Task: estimate the DFT (r2SCAN) result for La2NiCu3 in Pmm2.
Answer: ΔHf -0.21 eV atom⁻¹

Q: What does DFT (r2SCAN) give for LiHgPS4 in I-4?
A: The ΔHf is -0.58 eV atom⁻¹.

Q: What does DFT (r2SCAN) give for Sc3CoO in Cmcm (spin-restricted)?
A: The ΔHf is -1.38 eV atom⁻¹.

Q: What does HSE06+D3 give for C16H12N2ClF in P-1?
A: The ΔHf is -0.09 eV atom⁻¹.

Q: What does DFT (r2SCAN) give for CuCdGaS3 in Cm?
A: The ΔHf is -0.72 eV atom⁻¹.

Task: estimate the DFT (r2SCAN) result for Ca2Ta2O7 in Cmcm.
Answer: ΔHf -3.29 eV atom⁻¹

Q: What does DFT (r2SCAN) give for cubic Laves phase ScIr2?
A: The ΔHf is -0.81 eV atom⁻¹.
Experimentally, ScIr2 (Fd-3m) has a formation enthalpy of -198.9 kJ/mol (powder, direct synthesis calorimetry).

Task: estimate the DFT (r2SCAN) result for TiTaAlC in P63mc.
Answer: ΔHf -0.73 eV atom⁻¹

Task: estimate the r²SCAN+rVV10 result for Cu3GeTe4 in I-42m.
Answer: ΔHf -0.12 eV atom⁻¹

Q: What does r²SCAN+rVV10 give for BiO2 in C2/c?
A: The ΔHf is -1.18 eV atom⁻¹.

Task: estimate the DFT (r2SCAN) result for BaFe2P2 in I4/mmm (spin-restricted).
Answer: ΔHf -0.73 eV atom⁻¹

Q: What does DFT-PBEsol give for Ti2Fe4Al3 in R-3m?
A: The ΔHf is -0.29 eV atom⁻¹.

Q: What does DFT (r2SCAN) give for Pd2P2O7 in C2/c?
A: The ΔHf is -1.64 eV atom⁻¹.

Q: What does hybrid DFT (HSE06) give for SrP in P-62m?
A: The ΔHf is -1.17 eV atom⁻¹.

Task: estimate the DFT (r2SCAN) result for HfZnAl in Imma.
Answer: ΔHf -0.44 eV atom⁻¹

Task: estimate the DFT (r2SCAN) result for BaPt2As2 in P-1 (no spin).
Answer: ΔHf -0.86 eV atom⁻¹

Task: estimate the DFT (r2SCAN) result for Mn2Pb in Cmcm.
Answer: ΔHf 0.18 eV atom⁻¹

Q: What does DFT (r2SCAN) give for Hf6RuSb2 in P-62m?
A: The ΔHf is -0.55 eV atom⁻¹.

Q: What does DFT (r2SCAN) give for Sr2Zn3Si in Fmmm?
A: The ΔHf is -0.35 eV atom⁻¹.

Q: What does DFT (r2SCAN) give for Cs2KSbBr6 in Fm-3m?
A: The ΔHf is -1.51 eV atom⁻¹.

Q: What does DFT (r2SCAN) give for Heusler Cu2HfAl in Fm-3m?
A: The ΔHf is -0.36 eV atom⁻¹.

Q: What does r²SCAN+U give for Ti2VO5 in Cmcm?
A: The ΔHf is -3.02 eV atom⁻¹.

Q: What does optB86b-vdW give for Pd2Se3 in R-3m?
A: The ΔHf is -0.28 eV atom⁻¹.

Q: What does r²SCAN+U give for Mn2Te3O8 in C2/c?
A: The ΔHf is -1.51 eV atom⁻¹.